DFT results

At the WC level, CoNi₅ (space group P-6m2) shows a magnetic moment of 0.82 μB per atom.

At the LC-ωPBE level, Ba2LaNbO6 (space group C2/m) (+1% uniaxial strain along [100]) shows a mean atomic volume of 16.0 Å³ per atom. When unstrained Ba2LaNbO6 (C2/m) is measured, the volume is 15.61 Å³/atom (300 K, diffraction).

At the HSE06 level, Na₂MoBr₆ (space group R-3) (remark: doubtful) shows a calculated VBM–CBM gap of 1.13 eV.

According to GFN1-xTB (tight binding), InN (space group F-43m) (-1.5% biaxial strain in the (110) plane) has a mean atomic volume of 17.1 Å³ per atom. In experiments on unstrained InN (P63mc), the volume is 15.39 Å³/atom (diffraction).

According to optB86b-vdW, Ti₃NbNi₂ (space group P4/mmm) has a density of electronic states g(E) within roughly 0.2 eV on either side of the Fermi level of 1.300 states/eV per atom.

According to LDA, Al2BiSbTe4 (space group P2/m) (at 1 GPa) (remark: without LO-TO splitting) has a highest optical phonon frequency at Γ of 255 1/cm.

According to PBEsol, Ga₂Al₃Sb₅ (space group I-4m2) has a mean atomic volume of 28.9 Å³ per atom.

According to HSE06, Bi₂Ge₂O₇ (space group C2/m) has a formation energy from the elements of -1.46 eV atom⁻¹.